Experimentally, InF3 (R-3c) has a volume of 15.19 Å³/atom (diffraction).
Task: estimate the r²SCAN result for indium(III) fluoride (Fm-3m).
Answer: volume 10 Å³ per atom

Q: What does PET-MAD-S 1.6 (machine-learned potential) give for InGa2Al3P6 (P31m)?
A: The elastic constant C44 is 36.92 GPa, the Poisson's ratio (Hill average) is 0.258, the Vickers hardness (empirical estimate) is 6.791 GPa, the longitudinal speed of sound in a polycrystal is 6.374 km/s, the transverse speed of sound in a polycrystal is 3.639 km/s and the elastic Debye temperature is 434.8 K.

Q: What does GGA-PBEsol give for MoNiSi (F-43m) (remark: without LO-TO splitting)?
A: The top optical phonon is 298 cm⁻¹.

Task: estimate the r²SCAN result for Pb3Sn3STe5 (Pmmm) (+1.5% uniaxial strain along [001]).
Answer: volume 33 Å³ per atom

Task: estimate the DFT-LDA result for Sn2CGe (R3m) (-1.5% biaxial strain in the (10-10) plane).
Answer: volume 21 Å³ per atom

Task: estimate the GGA-PBE result for a two-dimensional crystal of HfZr3Se6S2.
Answer: electron affinity 5.2 eV

Q: What does GGA-PBEsol give for ordered Cs0.5K0.5 (Pm-3m) (-1% biaxial strain in the (001) plane) (remark: doubtful: the differences between the cells may be largely numerical noise or rounding)?
A: The lowest optical phonon at the zone centre (negative if imaginary) is 52.73 cm⁻¹.

Q: What does HSE06@PBE give for KLaHf2O6 (C2/m)?
A: The theoretical band gap is 5.3 eV.

Task: estimate the MACE-MPA-0+D3(BJ) (machine-learned potential) result for zirconium(IV) chloride (P2/c) (-1.5% uniaxial strain along [010]).
Answer: energy relative to the unstrained cell 0.371 meV/atom and uniaxial stress, positive in tension -0.284 GPa

Q: What does GGA-PBE give for HfZrGe2O8 (I-4)?
A: The lattice constant a is 4.905 Å, the lattice constant c is 10.66 Å, the density is 7.029 g/cm³ and the mean distance to the nearest neighbour is 1.853 Å.

Q: What does DFT-LDA give for CaCuH3 (Pm-3m)?
A: The energy of formation is -0.5 eV per atom.

Q: What does revTPSS give for SiSn (P-3m1)?
A: The density of states within about 0.2 eV of the Fermi level is 0.295 states/eV per atom.